First-principles data

Crystal	Symmetry	System	measured	Theory	Volume [Å³ per atom]
1T-NiTe2	P-3m1	-	volume = 22.94 Å³/atom (diffraction)	rev-vdW-DF2	22.6
HfNbN2	P-6m2, no. 187	-	-	SevenNet-l3i5 (machine-learned potential)	11.4
NaTaSO2	P4/mmm, no. 123	-	-	MACE-MPA-0+D3(BJ) (machine-learned potential)	15.5
HfTiNbN3	P3m1, no. 156	(0001) biaxial strain, ε = -2.4%	-	DFT-PBEsol	10.2